First-principles data

Formula; Symmetry; System; Method; Remark; Result; measured
Zn6S3Se2Te; P3m1; +0.75% biaxial strain in the (0001) plane; DFT-r2SCAN; -; frequency of the lowest Γ-point optical mode (negative values denote imaginary frequencies) 32.81 cm-1; -
cubic strontium zirconium oxide Sr₆ZrO₈; Fm3̄m, No. 225; -; CAM-B3LYP; -; calculated direct band gap 8.368 eV; -
TaW3Nb2; Cmm2; on the lattice of TaW3Mo2; SOGGA; -; average DOS within approximately ±0.2 eV of the Fermi level 0.624 states/eV per atom; -
CdS; P42/mnm; -3.6% uniaxial strain along [110]; DFT-PBEsol; doubtful; "⟨ε∞⟩ 5.984; mean long-wavelength refractive index 2.446"; "unstrained CdS (hexagonal, 6mm, P63mc): refractive index = 2.48 (at 630 nm, uniaxial); unstrained CdS (wurtzite, P63mc): electronic permittivity = 5.4"
tetragonal Cs₂O₈IBr; I4̄m2, No. 119; biaxial ε∥ = +1%, (001) plane; DFT-PBEsol; -; "frequency of the lowest Γ-point optical mode (negative values denote imaginary frequencies) -38.06 cm-1; ⟨ε∞⟩ 2.583; mean long-wavelength refractive index 1.607; birefringence Δn (ne − no) -0.007"; -
tetragonal nickel arsenide Ni₂As; P4/nmm, No. 129; -; PET-OMat-S (machine-learned potential); doubtful: the cell is unstable against strain in DFT; "elastic constant C11 190.2 GPa; elastic constant C12 129.1 GPa; elastic constant C13 129.7 GPa; elastic constant C33 266.5 GPa; elastic constant C44 -58.12 GPa"; -
cubic lanthanum indium fluoride LaInF₆; Fm3̄m, No. 225; +2% biaxial strain parallel to (001), zero out-of-plane strain; vdW-DF3-opt1; without LO-TO splitting; highest phonon wavenumber at q = 0 (without LO–TO splitting) 547 cm-1; -
Ti4Pt4Pb3Si; Amm2; -; rev-vdW-DF2; -; hole effective mass (harmonic mean over directions) 0.717 m_0; -
tetragonal MoCo₂NiAl₂ intermetallic; I4mm, No. 107; -; DFT-HSE06; doubtful: it relaxed to a cell whose proportions differ from the given one's by over 8%; magnetization M 0.6 μ_B/atom; -
monoclinic Pt₆SiGe₃; C2/m, No. 12; -; vdW-DF2; -; volume 18 A^3/atom; -
rhombohedral Pb₃Ge₂Se₂Te₃; R3m, No. 160; -; DD-r²SCANH; -; calculated energy gap 1.1 eV; -
hexagonal Si₂CGe; P6₃mc, No. 186; biaxial ε∥ = -0.75%, (0001) plane; LDA+SOC; -; average DOS within approximately ±0.2 eV of the Fermi level 0.191 states/eV per atom; -
VGeS4; I41md; -; DFT-r2SCAN; -; "theoretical density 3.668 g/cm^3; mean NN distance 2.286 Å; a-axis lattice constant 8.058 Å; unit cell dimension c 7.023 Å; average distance d_avg from V to the 6 nearest atoms 2.340 Å; average distance d_avg from Ge to the 6 nearest atoms 2.435 Å"; -
orthorhombic barium orthogermanate (Ba₂GeO₄); Fddd, No. 70; -; SevenNet-l3i5 (machine-learned potential); -; volume 19 A^3/atom; -
La2NiCuC; P4/mmm; -; DFT-r2SCAN; -; ΔHf -0.2 eV per atom; -
MgTe; F-43m; -1.2% uniaxial strain along [110]; DFT-HSE06; -; calculated direct band gap 3.227 eV; unstrained MgTe (F-43m): band gap = 3.67 eV (2 K)
cubic tantalum iridium silicide TaIrSi; F4̄3m, No. 216; biaxial ε∥ = -2.25%, (001) plane; DFT-PBEsol; without LO-TO splitting; highest phonon wavenumber at q = 0 (without LO–TO splitting) 310 cm-1; -
trigonal HgAlSCl; P3m1, No. 156; -; PET-MAD-S 1.6+D3(BJ) (machine-learned potential); -; ΔHf -1.1 eV per atom; -
rhombohedral potassium dichloroiodate (KICl₂); R3̄m, No. 166; -; DFT-r2SCAN; -; ΔHf -1.3 eV per atom; -
tetragonal Al₆P₅As; P4̄m2, No. 115; -; DFT-r2SCAN; -; electron effective mass m* 0.32 m_0; -
MgHfN2; R-3m; -1% uniaxial strain along [0001]; DFT (LDA); -; calculated direct band gap 2.265 eV; -
hexagonal hafnium zinc nitride Hf₂ZnN; P6₃/mmc, No. 194; -; rev-vdW-DF2; -; volume 16 A^3/atom; -
rhombohedral ScCuOS; R3̄m, No. 166; -; DD-RSH-CAM; -; calculated energy gap 2.9 eV; -
tetragonal Ta₃Mo intermetallic; P4/nmm, No. 129; -; SCAN+rVV10; -; average DOS within approximately ±0.2 eV of the Fermi level 1.085 states/eV per atom; -
half-Heusler ScPtSb; -; -; r²SCANh; -; calculated energy gap 1.1 eV; -
tetragonal KTlH₂I₄; I422, No. 97; -; DFT-r2SCAN; -; "frequency of the lowest Γ-point optical mode (negative values denote imaginary frequencies) 23.31 cm-1; ⟨ε∞⟩ 4.170; mean long-wavelength refractive index 2.042; birefringence Δn (ne − no) -0.267"; -
PbSr3S4; P4/mmm; -; DFT-PBEsol; -; "hole effective mass (harmonic mean over directions) 0.214 m_0; Voigt–Reuss–Hill shear modulus 32.59 GPa; isotropic Young's modulus in the Voigt–Reuss–Hill (VRH) scheme 81.64 GPa; elastic constant C11 98.33 GPa; elastic constant C12 48.75 GPa"; -
tetragonal Ni₂AgIn intermetallic; P4/mmm, No. 123; -; OFR2; -; ΔHf 0.0 eV per atom; -
rhombohedral Zr₂SbS; R3m, No. 160; -; MACE-MPA-0 (machine-learned potential); -; volume 21 A^3/atom; -
double perovskite Ba₂LuSbO₆; -; -; r²SCAN-L; -; calculated direct band gap 3.824 eV; -
CrB-type tantalum monoboride; -; biaxial ε∥ = +1.6%, (001) plane; DFT-r2SCAN; -; frequency of the lowest Γ-point optical mode (negative values denote imaginary frequencies) 158.1 cm-1; -
rhombohedral silver iridium sulfide AgIrS₂; R3m, No. 160; -; DFT-PBEsol; -; ΔHf -0.2 eV per atom; -